formula & symmetry & theory & calculated minimum direct band gap [eV] & expt. \\
\hline
HgI$_2$ & I-42d, #122 & HSE06 & 2.35 & HgI2 (tetragonal, P42/nmc): band gap = 2.13 eV (300 K, direct) \\
alpha-ZrNI & - & HSE06 & 2.16 & - \\
Pb$_2$SiO$_4$ & C2, #5 & r2SCAN & 3.60 & - \\
Cs$_3$Sn$_2$Br$_9$ & P3m1, #156 & HSE06 & 1.37 & - \\
NaPdPS$_4$ & I4/mcm, #140 & HSE06 & 2.56 & - \\
Li$_{11}$Ta$_3$O$_9$F$_4$ & Cm, #8 & HSE06 & 2.82 & - \\
CdSb & Pbca, #61 & HSE06 & 0.81 & - \\
CsAu$_3$Te$_2$ & P-3m1, #164 & HSE06 & 2.70 & - \\
Y6PdBr10 & P-1 & HSE06 & 0.86 & - \\
NaBiO$_2$ & C2/c, #15 & HSE06 & 2.00 & - \\
WO$_2$Br$_2$ & Fmm2, #42 & HSE06 & 2.49 & - \\
Ba$_3$PbCl$_8$ & Pm-3m, #221 & HSE06 & 5.66 & - \\
Ge2TeSe & R3m & r2SCAN+rVV10 & 0.83 & - \\
LaCrF$_6$ & R-3, #148 & r2SCAN & 3.60 & - \\
zabuyelite (Li2CO3) & C2/c & HSE06 & 7.33 & optical gap = 7.5 eV (roughly, between 7.1 and 7.6 eV by the onset's assumed shape, at 295 K, by reflection electron energy loss spectroscopy) \\
B$_2$TeSe$_4$ & I4/m, #87 & HSE06 & 2.10 & - \\